vdW-DF-C09 run on α-Ti (P6_3/mmc, No. 194) finished: average volume per atom = 16.8 Å^3/atom [experimental value: volume = 17.64 Å³/atom (diffraction)]
GGA-PBE run on RuCo2Si6 (P-3m1) finished: DOS near EF (about ±0.2 eV) = 0.352 states/eV per atom
PBE+U run on Ba6Mn5O15 (R3, No. 146) finished: max. atomic spin moment ms = 4.560 μ_B
GW (G0W0@PBE) run on rhombohedral BaTiO3 (R3m), +3% biaxial strain in the (0001) plane finished: calculated direct gap Eg,dir = 4.562 eV [experimental value: unstrained BaTiO3 (P4mm): smallest direct gap = 3.05 eV (298 K, optical absorption)]
PBE+D3(BJ) run on ordered MoS1.5Se0.5 (Imm2, No. 44), (001)-plane biaxial strain: -1.5% finished: distance from sulfur to the furthest atom in its first coordination sphere = 2.411 angstrom, out-of-plane strain ε⊥ for the (001) orientation = 0.447 %
LDA run on ordered Sc0.5Ga0.5N (P-4m2, No. 115) finished: hole eff. mass (directional harmonic avg.) = 1.211 m_e
rev-vdW-DF2 run on CoB (Cmcm, No. 63), +2.4% strain applied along the [100] axis (remark: without LO-TO splitting) finished: highest optical phonon frequency at Γ = 693 cm^-1
GGA-PBEsol run on Heusler MnNi2Ge (Fm-3m), -3% uniaxial strain along [001] finished: DOS near EF (about ±0.2 eV) = 0.671 states/eV per atom, Fermi velocity averaged over the Fermi surface = 3.935 10⁵ m/s, spin polarisation in the vicinity of the Fermi level = -25.87 %, max. atomic spin moment ms = 3.235 μ_B, strain energy = 0.242 meV/atom, σ (uniaxial, tension positive) = -0.357 GPa
GGA-PBE run on Mg2CdZnS4 (I-42m, No. 121), (001)-plane biaxial strain: +2.4% (remark: without LO-TO splitting) finished: highest optical phonon frequency at Γ = 330 cm^-1
GGA-PBE run on Ta3Si5 (Pmmm, No. 47) finished: calculated band gap = 0.00 eV
HSE03 run on KTi2TaO6 (P4mm, No. 99) (remark: not the ground state) finished: max. atomic spin moment ms = 1.153 μ_B
GFN1-xTB (tight binding) run on wurtzite GaN (P63mc) finished: min. optical phonon freq. at Γ (imag. as negative) = 97.17 cm^-1